Simulation summary

Crystal & Space group & Case & Theory & Remark & Result & experimental value \\
\hline
Mn₆CuZnC₂ & Fm3̄m & - & r2SCAN & - & largest atomic magnetic moment 3.06 μB; J_s 1.88 T; absolute spin polarisation at the Fermi level 8 %; ferromagnetic stabilization energy relative to the lowest competing magnetic order 19.3 meV per magnetic atom & - \\
LiVNi₄Ga₄ & R3̄m & - & r2SCAN & - & E_f -0.35 eV per atom & - \\
Ge₅B₂O₇Te₆ & P1 & - & PBE & - & E_f -1.04 eV per atom & - \\
LaPaS₄ & R3̄m & - & HSE06 & - & calculated VBM–CBM gap 2.67 eV & - \\
KAuS & P6̄m2 & - & HSEsol & - & E_f -0.67 eV per atom & - \\
NiBi₃ & Pnma & compare: mixture & RPBE & - & GGA-RPBE atomic volume 29.33 Å³/atom; energy of formation E_f at the RPBE level -0.016 eV per atom & formation enthalpy = -8.001 kJ/mol (298.15 K, solution calorimetry in liquid Bi) \\
BaNi₄O₈ & R3̄m & species: CO2, start: crystal & r2SCAN+U & the crystal is unstable & energy liberated on incorporation of CO₂ 2.13 eV per molecule & - \\
body-centered cubic lithium & - & - & r2SCAN & - & mass per unit volume 0.55 g/cm3; signed distance to the hull of all other phases (positive above) 0 meV atom⁻¹; crystal binding energy relative to isolated atoms 1.58 eV per atom; density of states at the Fermi level 0.43 per eV per atom & density = 0.534 g/cm³ (specific gravity), cohesive energy = 1.61 eV per atom (298 K) \\